[PET-OMat-S (machine-learned potential)] Y2Pd8GaAl (Cmmm): lowest optical-branch frequency at the BZ center (negative for an imaginary mode) = 36.29 1/cm
[PBEsol] HfFe₃ (R3̄m): volume per atom = 13.2 Å³/atom
[SevenNet-0 (machine-learned potential)] Ga₂AlAs₃ (C222): v_L (polycrystal) = 4.666 km s⁻¹, shear sound speed (polycrystalline) = 2.511 km s⁻¹, Debye characteristic temperature from elastic data = 290.6 K
[LDA] CuAu-ordered CuInTe2 (P-4m2): volume per atom = 28.4 Å³/atom; vs measured: CuInTe2 (I-42d): volume 29.33 Å³/atom (diffraction)
[PET-OMat-S (machine-learned potential)] V₆SnSb (Pm3̄), +1% biaxial strain in the (110) plane: energy difference ΔE with respect to the unstrained lattice = 1.700 meV/atom, ⟨σ_∥⟩ (tension positive) = 1.862 GPa
[PET-MAD-S 1.6 (machine-learned potential)] HfZrTi₂Si₈ (Cm), at 4 GPa: volume per atom = 14.8 Å³/atom
[PBE] Mn₂SeTe (P6̄m2) (remark: doubtful): electronic density of states near the Fermi level (within about 0.2 eV) = 0.082 states/eV per atom
[PET-OMat-S+D3(BJ) (machine-learned potential)] 1T-hafnium diselenide (P3̄m1), -1.5% uniaxial strain along [11-20]: volume per atom = 24.0 Å³/atom
[PBE] Mn₂Fe₃Ni₅ (P2/m): unit-cell edge length a = 6.240 Å, b = 2.598 Å, c lattice constant = 7.436 Å, D_calc = 8.093 g/cc, mean distance to the closest neighbouring atom = 2.506 Å, β (conventional cell) = 103.7 °
[PBEsol] Sr₂LaNbO₆ (P4/mmm): ΔE_f = -2.75 eV/atom
[PBE] LiBaBiTeO₆ (F4̄3m): CBM effective mass = 0.31 m_e
[r2SCAN] Pb₃HfZrTiO₉ (P3m1): volume per atom = 13.8 Å³/atom